Simulation summary

Crystal, Symmetry, System, observed, Theory, Remark, Result
trigonal In3Al3P5Bi, #156, -, -, MS-B86bl, -, volume 24.9 Å³/atom
orthorhombic ZnSiAsP, #24, -, -, PET-MAD-S 1.6+D3(BJ) (machine-learned potential), -, volume 19.9 Å³/atom
cubic PdGa, #221, -, "PdGa (P213): volume = 14.68 Å³/atom (295 K, diffraction)", LAK, -, volume 15.5 Å³/atom
tetragonal TiPd2, #139, -3% uniaxial strain along [001], -, PBEsol+DMFT, -, largest lasting moment of a d shell in the paramagnet 0.145 μB; largest instantaneous moment of a d shell 1.594 μB; mass enhancement of the quasiparticles 1.111
orthorhombic B3AlP3As, #38, at 3 GPa, -, PBEsol, without LO-TO splitting, top optical phonon 702 cm-1
rhombohedral ordered GeS0.2Se0.4Te0.4, #160, -, -, PBEsol, -, lowest optical phonon at the zone centre (negative if imaginary) 42.47 cm⁻¹; mean lattice thermal conductivity at 300 K 1.125 W/(m K); lattice thermal conductivity across the c axis at 300 K 1.251 W/(m K); lattice thermal conductivity along the c axis at 300 K 0.873 W/(m K); mean lattice thermal conductivity at 300 K with a single isotope of each element 1.129 W/(m K)
tetragonal Zr2Ti2PbP, #107, -, -, r2SCAN, -, calculated band gap 0.00 eV
rutile-type ZrO2, -, at 4 GPa, ZrO2 (P21/c) at ambient pressure: volume = 11.70 Å³/atom (diffraction), PBEsol, -, volume 12.5 Å³/atom
WTe2O8, P-3m1, -, -, r2SCAN+rVV10, -, density 6.791 g/cm³; lattice constant a 6.098 Å; mean distance from the Te site to its 4 nearest neighbours 1.926 Å
monoclinic Ru4CoNi5, #10, -, -, PBEsol, -, net moment 0.40 μB/atom
TiAg2Au, Fmmm, -, -, HSE06, -, density of states within about 0.4 eV of the Fermi level 0.392 states/eV per atom; spin polarisation near the Fermi level 18.02 %; largest spin moment on one atom 1.429 μB
Cs2Pb2Br3Cl3, Cm, -, -, PET-OMat-S (machine-learned potential), -, transverse speed of sound in a polycrystal 1.220 km/s; elastic Debye temperature 120.7 K
tetragonal Al2BAs3, #119, -, -, PBEsol, -, elastic constant C33 157.7 GPa; elastic constant C44 57.92 GPa; Poisson's ratio (Hill average) 0.259; Vickers hardness (empirical estimate) 7.459 GPa; longitudinal speed of sound in a polycrystal 6.103 km/s; transverse speed of sound in a polycrystal 3.479 km/s
Fr2WOCl5, I4mm, -, -, r2SCAN, -, volume 31.4 Å³/atom
orthorhombic Sr5CaGeO8, #71, -, -, r2SCAN+D3(BJ)-ATM, doubtful: it includes the strain energy of another functional's geometry, energy of mixing from Ca6GeO8 and Sr6GeO8 in the Fm-3m structure 14.23 meV/atom
orthorhombic LuWN3, #40, -, -, r2SCAN, without LO-TO splitting, top optical phonon 949 cm-1
ZnGeO3 ilmenite, -, -, -, LAK, -, calculated smallest direct gap 3.286 eV
trigonal Mo3STe5, #156, -, -, HSE06, doubtful: it includes the strain energy of another functional's geometry, energy of formation -0.18 eV/atom
hexagonal ordered K2NaP0.5Sb0.5, #187, -, -, PBEsol, -, lowest optical phonon at the zone centre (negative if imaginary) 54.22 cm⁻¹
monoclinic MgNbVO2F8, #8, "+3.6% uniaxial strain along [100], other dimensions held", -, r2SCAN+D3(BJ), -, mean distance to the nearest neighbour 1.817 Å; shortest distance from F to its first shell of neighbours 1.827 Å; longest distance from F to its first shell of neighbours 2.027 Å
rhombohedral V2CuC, #160, -, -, PET-OMAD-S (machine-learned potential), -, lowest optical phonon at the zone centre (negative if imaginary) 125.5 cm⁻¹
Ag2CdSe4, I41/a, at 6 GPa, -, HSEsol, -, calculated band gap 0.78 eV
trigonal ordered Cd0.5Mg0.5S0.25Se0.75, #156, -, -, MACE-MPA-0 (machine-learned potential), -, volume 27.7 Å³/atom
tetragonal Ba4Hf3O10, #139, -, -, r2SCAN, -, lowest optical phonon at the zone centre (negative if imaginary) 51.90 cm⁻¹